First-principles data

Ni1 O1 in R3m was studied in DFT (PBEsol), where its V/N equals 10.6 A^3/atom. As measured, Ni1 O1 (Fm-3m) has a volume of 9.12 Å³/atom (diffraction).
Within DFT (r2SCAN), Al4 As3 Ga4 Sb5 in P3m1 (-1.5% biaxial strain parallel to (112̄0)) is found to have a V/N of 26.2 A^3/atom.
Within HSE06+D3, S in C2/c is found to have a V/N of 27.1 A^3/atom. Experiment gives it a volume of 24.55 Å³/atom (163 K, diffraction).
GdAgO2 in P63/mmc was studied in DFT (PBEsol), where its V/N equals 16.8 A^3/atom.